Computed values

SrAu2GeSn (space group Imm2) | r2SCAN meta-GGA | electronic density of states near the Fermi level (within about 0.2 eV): 0.279 states/eV per atom
Sr2Cr3As2O2 (space group I-4m2), -3% biaxial strain in the (001) plane | PBEsol+SOC | electronic density of states near the Fermi level (within about 0.2 eV): 0.569 states/eV per atom | largest atomic spin magnetic moment: 3.154 μ_B | highest atom-resolved orbital moment mL in absolute value: 0.038 μ_B [measured: unstrained Sr2Cr3As2O2 (I4/mmm): ordered moment 3.1 μB (for Cr, 4 K, neutron powder diffraction)]
Ca2HfVSb4 (space group P2/m), using the Ca2HfZrSb4 cell parameters | r2SCAN meta-GGA | electronic density of states near the Fermi level (within about 0.2 eV): 0.474 states/eV per atom | spin polarization P close to the Fermi level: 48.69 % | largest atomic spin magnetic moment: 2.238 μ_B
SrIn5 (space group P6/mmm) | mBEEF | electronic density of states near the Fermi level (within about 0.2 eV): 0.462 states/eV per atom
Hf2GaZn3 (space group R-3m) | HSE06 hybrid DFT | electronic density of states near the Fermi level (within about 0.2 eV): 0.565 states/eV per atom
CaAgGa2Si (space group Imm2) | rSCAN | electronic density of states near the Fermi level (within about 0.2 eV): 0.201 states/eV per atom
PdNiGe (space group P4/nmm) | DFT-LDA | electronic density of states near the Fermi level (within about 0.2 eV): 0.162 states/eV per atom
Sr3InO (space group Pm-3m), biaxially strained by -2% in the (001) plane | revTPSS | electronic density of states near the Fermi level (within about 0.2 eV): 0.865 states/eV per atom | average in-plane stress (tensile positive): -1.002 GPa
NiAs-type AlAs, uniaxially strained by +2% along [0001] | AM05 | electronic density of states near the Fermi level (within about 0.2 eV): 0.230 states/eV per atom | ⟨vF⟩: 6.168 10⁵ m/s | stress along the uniaxial loading direction (positive for tension): 2.116 GPa
LaYCuZn (space group F-43m) | GGA-PBEsol | electronic density of states near the Fermi level (within about 0.2 eV): 0.990 states/eV per atom | ⟨vF⟩: 3.200 10⁵ m/s | arithmetic mean of the Voigt and Reuss shear moduli: 27.01 GPa | E_Hill: 70.86 GPa | C11: 89.90 GPa | C12: 49.24 GPa
FePd7 (space group Fm-3m) | r2SCAN+rVV10 | electronic density of states near the Fermi level (within about 0.2 eV): 1.008 states/eV per atom | spin polarization P close to the Fermi level: -58.42 % | largest atomic spin magnetic moment: 3.626 μ_B
2H-Ag, shear strain of +2.25% between the [0001] and [11-20] directions | GGA-PBEsol | electronic density of states near the Fermi level (within about 0.2 eV): 0.281 states/eV per atom | ⟨vF⟩: 13.24 10⁵ m/s | strain energy: 0.413 meV per atom | shearing stress: 0.563 GPa
ZrVSe4 (space group C2/m) | r2SCAN+rVV10 | electronic density of states near the Fermi level (within about 0.2 eV): 0.344 states/eV per atom | spin polarization P close to the Fermi level: 62.96 % | largest atomic spin magnetic moment: 1.449 μ_B
hexagonal WC, uniaxially strained by +2.4% along [0001] | rev-vdW-DF2 | electronic density of states near the Fermi level (within about 0.2 eV): 0.127 states/eV per atom | strain energy: 16.25 meV per atom | stress along the uniaxial loading direction (positive for tension): 20.66 GPa
Ba2AuCu (space group Amm2), using the Ca2AuCu cell parameters | DFT-LDA | electronic density of states near the Fermi level (within about 0.2 eV): 0.788 states/eV per atom | ⟨vF⟩: 4.111 10⁵ m/s
MgScNi (space group Cmcm) | r2SCAN+SOC | electronic density of states near the Fermi level (within about 0.2 eV): 0.677 states/eV per atom